* KBrI₂ (P6₃/mmc): r²SCAN+D3(BJ) mean electronic dielectric constant ε∞ 3.548, orientationally averaged refractive index in the long-wavelength limit 1.884
* Ga₂SiTe (I4̄2d), under uniaxial strain of +2% in the [001] direction: PBEsol (remark: doubtful) mean electronic dielectric constant ε∞ 14.71, orientationally averaged refractive index in the long-wavelength limit 3.835
* K₅H₄Br (Immm): PBEsol mean electronic dielectric constant ε∞ 2.783, orientationally averaged refractive index in the long-wavelength limit 1.668
* Hg₃Te₂Cl₂ (I2₁3): AM05 mean electronic dielectric constant ε∞ 6.975, orientationally averaged refractive index in the long-wavelength limit 2.641, optical birefringence (extraordinary minus ordinary) 0.000; vs lab value: refractive index = 2.68 (at 700 nm, measured dispersion)
* MgZnS2 (Cm): r²SCAN+D4 mean electronic dielectric constant ε∞ 4.520, orientationally averaged refractive index in the long-wavelength limit 2.126
* MgGeAsP (I212121): PBEsol+D3(BJ) (remark: doubtful) mean electronic dielectric constant ε∞ 10.64, orientationally averaged refractive index in the long-wavelength limit 3.263
* orthorhombic magnesium germanium nitride: r²SCAN+D3(BJ)-ATM mean electronic dielectric constant ε∞ 4.641, orientationally averaged refractive index in the long-wavelength limit 2.154
* Al₆P₃As₂Sb (P4̄m2): PBEsol (remark: doubtful) mean electronic dielectric constant ε∞ 9.387, average κL at 300 K 27.84 W/(m K), basal-plane (⊥ c) lattice thermal conductivity at T = 300 K 33.04 W/(m K), c-axis lattice thermal conductivity at 300 K 17.44 W/(m K), lattice thermal conductivity (κxx + κyy + κzz)/3 at 300 K with one isotope per element 28.05 W/(m K), orientationally averaged refractive index in the long-wavelength limit 3.064